DFT results

compound, space group, case, method, remark, result, expt.
Ag₅CuPt₂, I4/mmm, -, r2SCAN+D3(BJ)-ATM+SOC, -, electronic density of states near the Fermi level (within about 0.4 eV) 0.329 states/eV per atom; mixing enthalpy with respect to Pm-3m PtCu₃ and Pm-3m PtAg₃ 51.23 meV/atom, -
Ga₂La₂TeSe₃, Pm, -, GGA-PBEsol, -, E_form -1.3 eV per atom, -
NaBTiO₄, I-4, -, PET-OMat-S (machine-learned potential), -, volume 13 Å3/atom, -
V₂TaZrGe₂, P4mm, -, GGA-PBEsol, -, elastic stiffness c33 351.9 GPa; elastic stiffness c44 84.95 GPa; VRH Poisson's ratio 0.339, -
BiFr₄AsSb₄, Fmm2, -, GGA-PBEsol, doubtful: the gap is so narrow that the bands may be inverted, direction-averaged hole mass mh (harmonic mean) 0.385 m_e, -
KClF₆, R-3, -, SevenNet-l3i5 (machine-learned potential), doubtful; without LO-TO splitting, highest Γ-point phonon frequency 558 cm-1, -
HfSi2C3, Pmm2, -, GGA-PBEsol, -, E_form 0.0 eV per atom, -
Cd₄MgS₂Se₃, Imm2, (001) plane strained biaxially by -1.5%, GGA-PBEsol, -, volume 26 Å3/atom, -
Ag₃CdAu₂Pd₆, I4mm, -, AM05, -, electronic density of states near the Fermi level (within about 0.4 eV) 0.587 states/eV per atom, -
Zn₂Cd₂Be₃Te₇, R3m, -, GGA-PBEsol, -, B0 50 GPa, -
LaScGe2, Amm2, -, r²SCAN, -, volume 23 Å3/atom, -
InRuZr₂, P4/mmm, -, HSE, without LO-TO splitting, highest Γ-point phonon frequency 214 cm-1, -
PdPt₃, I4/mmm, -, HSE, without LO-TO splitting, highest Γ-point phonon frequency 206 cm-1, -
ordered Sn₀.₅Ge₀.₁₂₅Si₀.₃₇₅, R3m, "+4.5% shear, axes [1-100] and [0001]", GFN1-xTB (tight binding), -, E(ε) − E(0) 2.622 meV/atom; shear component of the stress tensor 0.642 GPa, -
NbTiN₂, Pmm2, -, LDA, -, electronic density of states near the Fermi level (within about 0.2 eV) 0.612 states/eV per atom; mean magnitude of the group velocity on the Fermi surface 2.820 10⁵ m/s, -
LaBaO, P4/nmm, -, GGA-PBEsol, doubtful: it relaxed to a cell whose proportions differ from the given one's by over 8%, B0 15 GPa, -
Hf3ZrO8, P-43m, -, GGA-PBEsol, -, volume 11 Å3/atom, -
FeGa₂Zr₆N₃, C2/m, -, MACE-MPA-0 (machine-learned potential), -, E_form -1.0 eV per atom, -
Al₂Ga₂N₃P, Cmm2, -, LAK, doubtful, direction-averaged hole mass mh (harmonic mean) 0.437 m_e, -
SnAu₄Sc₄Ge₃, P-43m, -, GGA-PBEsol, -, B0 106 GPa, -
TaPt, Pmma, -, PET-OMAD-S (machine-learned potential), -, highest Gamma-point phonon wavenumber of the calculated cell 198.4 cm-1, -
InCu₂BSe₄, I-4, -, r²SCAN, -, softest optical mode frequency at q = 0 (negative if unstable) 59.83 cm-1, -
Ru₂LaSiAs, I4mm, (001) plane strained biaxially by +0.5%, GGA-PBEsol, without LO-TO splitting, highest Γ-point phonon frequency 373 cm-1, -
zinc blende GaN, -, (110) plane strained biaxially by +3%, PET-OMat-S (machine-learned potential), -, volume 12 Å3/atom, unstrained GaN (P63mc): volume = 11.52 Å³/atom (diffraction)
Y₃AsS₂, P-3m1, -, PET-OMat-S (machine-learned potential), -, softest optical mode frequency at q = 0 (negative if unstable) 105.1 cm-1, -
Al₃Ga₂In₂As₇, R3m, -, PET-MAD-S 1.6 (machine-learned potential), -, Hill-averaged shear modulus GH 34.50 GPa; Young's modulus E in the Hill approximation 87.52 GPa; elastic stiffness c11 114.8 GPa; elastic stiffness c12 39.97 GPa; elastic stiffness c13 32.44 GPa; elastic stiffness c33 127.3 GPa, -
HBiS₂, C2/m, -, HSE06+D3(BJ), -, E_form -0.3 eV per atom, -
Ga₃InP₃Sb, P3m1, -, PBEsol+D3(BJ), -, softest optical mode frequency at q = 0 (negative if unstable) 37.97 cm-1, -
Ga₂Ba₃O₆, I4/mmm, -, HSE, without LO-TO splitting, highest Γ-point phonon frequency 611 cm-1, -
Sr4Br3Cl5, Pm, +5.4% shear strain between [100] and [010], r²SCAN, -, "calculated direct gap Eg,dir 5.597 eV", -
In₂AgNaS₄, I-4, -, GGA-PBEsol, -, calculated Eg 1.0 eV, -
PbSnSr₄O₈, C2/m, -, HSE, doubtful: it includes the strain energy of another functional's geometry, E_form -2.2 eV per atom, -